Task: estimate the HSE06 hybrid DFT result for intermetallic Hf₄PtRh (space group P4/mmm, No. 123).
Answer: DOS near EF (about ±0.2 eV) 0.603 states/eV per atom

Task: estimate the HISS+SOC result for Th2N2Se (space group P-3m1) (-1% uniaxial strain along [1-100]).
Answer: theoretical energy band gap 2.7 eV

Q: What does r2SCAN meta-GGA give for ZrCo4Sn (space group F-43m)?
A: The average volume per atom is 14 A^3/atom.

Q: What does rVV10 give for WTe₃Se₈ (space group R-3m, No. 166)?
A: The average volume per atom is 28 A^3/atom.

Task: estimate the DFT (PBEsol) result for intermetallic NbTiMo₂ (space group F-43m, No. 216).
Answer: compression modulus 210 GPa

Task: estimate the SevenNet-l3i5 (machine-learned potential) result for La₃ZrO (lanthanum zirconium oxide) (space group Pm-3m, No. 221).
Answer: E_f -1.0 eV atom⁻¹

Task: estimate the DFT-LDA result for Pb₄GeSn₃ (space group Cmm2, No. 35) (remark: without LO-TO splitting).
Answer: highest phonon wavenumber at q = 0 (without LO–TO splitting) 196 cm^-1

Task: estimate the DFT (PBEsol) result for Cs2NaTa3O9 (space group P-3m1) (remark: without LO-TO splitting).
Answer: highest phonon wavenumber at q = 0 (without LO–TO splitting) 829 cm^-1

Task: estimate the DFT (PBEsol) result for ScInAl₂N₄ (scandium indium aluminum nitride) (space group P-4m2, No. 115) (-2.4% biaxial strain in the (100) plane).
Answer: theoretical energy band gap 1.9 eV

Task: estimate the EAM (force field) result for intermetallic ZrTiTa₄Mo₆ (space group C2/m, No. 12) (at 5 GPa).
Answer: average volume per atom 17 A^3/atom

Q: What does DFT-LDA give for Sn₂GeSe₂S (space group Cm, No. 8)?
A: The average volume per atom is 24 A^3/atom.

Task: estimate the DFT (PBEsol) result for Mg₂HfTiO₆ (magnesium hafnium titanium oxide) (space group R3, No. 146) (remark: doubtful: two programs disagree under PBEsol).
Answer: hole effective mass (harmonic mean over directions) 2.668 m₀

Q: What does vdW-DF2 give for wurtzite indium arsenide (space group P6₃mc, No. 186) (+1.6% uniaxial strain along [0001], other dimensions held) (remark: without LO-TO splitting)?
A: The highest phonon wavenumber at q = 0 (without LO–TO splitting) is 181 cm^-1.
Measurements on InAs (P63mc) find a highest zone-centre phonon of 217.2 cm⁻¹ (nanostructure, 78 K, Raman scattering).

Task: estimate the r2SCAN+D4 result for Fr₂KBiH₂F₄ (space group I4/mmm, No. 139).
Answer: E_f -1.9 eV atom⁻¹

Task: estimate the HSE06 hybrid DFT result for wurtzite silicon carbide (+1% uniaxial strain along [11-20], other dimensions held).
Answer: theoretical energy band gap 3.2 eV
Experiment gives unstrained SiC (2H, P63mc) a band gap of 3.33 eV.

Q: What does MACE-MPA-0 (machine-learned potential) give for BaAsO₃ (space group R3m, No. 160)?
A: The E_f is -1.9 eV atom⁻¹.

Task: estimate the DFT (PBEsol) result for K₃Lu₃Se₂S₄ (space group C2/m, No. 12).
Answer: longitudinal sound speed in the polycrystalline material 3.982 km/s, transverse wave speed cT in a polycrystalline solid 2.305 km/s and Debye temperature ΘD from the average sound velocity 259.4 K

Q: What does r2SCAN+D3(BJ) give for TiMoReS₆ (titanium molybdenum rhenium sulfide) (space group Cm, No. 8) (at 1.5 GPa) (remark: without LO-TO splitting)?
A: The highest phonon wavenumber at q = 0 (without LO–TO splitting) is 434 cm^-1.

Task: estimate the DFT (PBEsol) result for La2ZnPdO6 (space group R-3).
Answer: Debye temperature ΘD from the average sound velocity 379.6 K

Q: What does HSE06 hybrid DFT give for HfTi₂N₂ (hafnium titanium nitride) (space group Immm, No. 71) (at 5 GPa)?
A: The theoretical energy band gap is 0.0 eV.

Q: What does optB86b-vdW give for NaLiCoSnO₄ (space group P2/m, No. 10)?
A: The highest spin moment of any atom is 2.558 Bohr magnetons.

Task: estimate the HSE06 hybrid DFT result for AgF₂H (space group P6₃/mmc, No. 194) (+3% shear strain between [1-100] and [0001]).
Answer: theoretical smallest valence-to-conduction band gap at the same k-point 3.596 eV

Task: estimate the DFT (PBEsol) result for MgSe (space group P3m1).
Answer: lowest zone-center optical phonon frequency (negative if imaginary) 30.17 cm^-1, ε∞ (isotropic average) 4.757, directionally averaged long-wavelength refractive index 2.181 and refractive index difference ne − no 0.019
Experiment gives MgSe (rock salt, Fm-3m) an electronic permittivity of 5.9 and a refractive index of 2.44 (at 589 nm).

Q: What does DFT (PBEsol) give for Sc₇AlN₈ (scandium aluminum nitride) (space group P4/mmm, No. 123)?
A: The E_f is -1.9 eV atom⁻¹.